First-principles data

compound	symmetry	system	theory	remark	theoretical lowest direct band-gap energy E_dir [eV]	measured
orthorhombic SrPbZr2O6	Pmm2, orthorhombic	-	PBEsol	-	3.250	-
h-BN	-	+1% uniaxial strain along [1-100]	GLLB-SC	-	6.329	BN (hexagonal (layered), P63/mmc): smallest direct gap = 6.42 eV (film, 300 K, photocurrent excitation spectroscopy)
cubic CsRbO	F-43m, cubic	-0.5% biaxial strain in the (001) plane	GW (G0W0@PBEsol)	-	3.377	-
monoclinic PtPdSe4	P21/c, monoclinic	-	rev-vdW-DF2	doubtful: the gap is so narrow that the bands may be crossed or inverted	0.488	-
rhombohedral YInN2	R-3m, rhombohedral	-	GW (G0W0@PBEsol)	-	2.645	-
rhombohedral Mg3ZnS4	R-3m, rhombohedral	-	rev-vdW-DF2	-	1.897	-
TiAsCl	P3m1	+3% biaxial strain in the (0001) plane	HSE06	-	1.817	-
trigonal InGa3Al2N6	P3m1, trigonal	-2.25% biaxial strain in the (0001) plane	HSE06@PBE	-	2.088	-
tetragonal CdSnO2	P4mm, tetragonal	-	HSE06@PBE	-	1.407	-
wurtzite SiGe	P63mc, hexagonal	-	PBEsol	-	0.388	-
SnGeTe2	Cm	-	GW (G0W0@PBE)	-	0.610	-
trigonal CsRbSnF6	P3m1, trigonal	-	HSE06	-	7.846	-
tetragonal Pb3SnTi2O9	P4mm, tetragonal	-	HSEsol	-	3.349	-
MgTe	P63mc	-	LDA	-	2.453	MgTe (F-43m): band gap = 3.5 eV (quoted in the Experimental column of Table 1)
monoclinic Ga2Al2SbAs3	Cm, monoclinic	+2.25% biaxial strain in the (010) plane	HSE06@PBE	-	0.753	-
hexagonal KZnP	P63/mmc, hexagonal	-1% biaxial strain in the (0001) plane	GW (G0W0@PBEsol)	-	1.450	-
YSc3AlN5	Imm2	+2.4% biaxial strain in the (010) plane	PBEsol	doubtful: the gap is so narrow that the bands may be crossed or inverted	0.495	-
vacancy-ordered double perovskite Cs2PtCl6	Fm-3m	-	HSE06@PBE	-	3.377	optical gap = 2.16 eV (powder)
monoclinic Cd4HfSnO8	P2/m, monoclinic	-	PBE0@PBE	-	2.906	-
trigonal Ge5Si3	P3m1, trigonal	at 1 GPa	PBE0	-	1.633	-
rock-salt GeSe	-	-	r²SCAN	doubtful: the gap is so narrow that the bands may be crossed or inverted	0.041	GeSe (Pnma): smallest direct gap = 1.15 eV (single crystal, room-temperature absorption)
tetragonal K2Mg2SbBi	P4mm, tetragonal	-	PBEsol+D3	-	0.975	-
trigonal Al3P2Sb	P3m1, trigonal	-	HSE06	-	1.295	-
KLaZr2O6	I-42m	-	LAK	-	4.355	-
tetragonal Na2La2Zr3O10	I4/mmm, tetragonal	at 2 GPa	r²SCAN+rVV10	-	3.877	-
hexagonal InAlO3	P63/mmc, hexagonal	at 6 GPa	HSE06@PBE	-	4.334	-
monoclinic Ga3NPAs	Cm, monoclinic	-	LAK	-	0.501	-
rhombohedral B6N5P	R3, rhombohedral	-	HSE06@PBE	-	5.156	-
GeS	-	2D sheet, on the lattice of SnS	HSE06@PBE	-	2.173	-
hexagonal GaNbC2	P63mc, hexagonal	-	HSE06@PBE	-	1.380	-
tetragonal HfO2	-	-1% biaxial strain in the (001) plane	PBEsol	-	4.758	unstrained HfO2 (phase not stated): smallest direct gap = 5.9 eV
rhombohedral Mg3GaAlO6	R3m, rhombohedral	-	PBE+rVV10L	-	3.124	-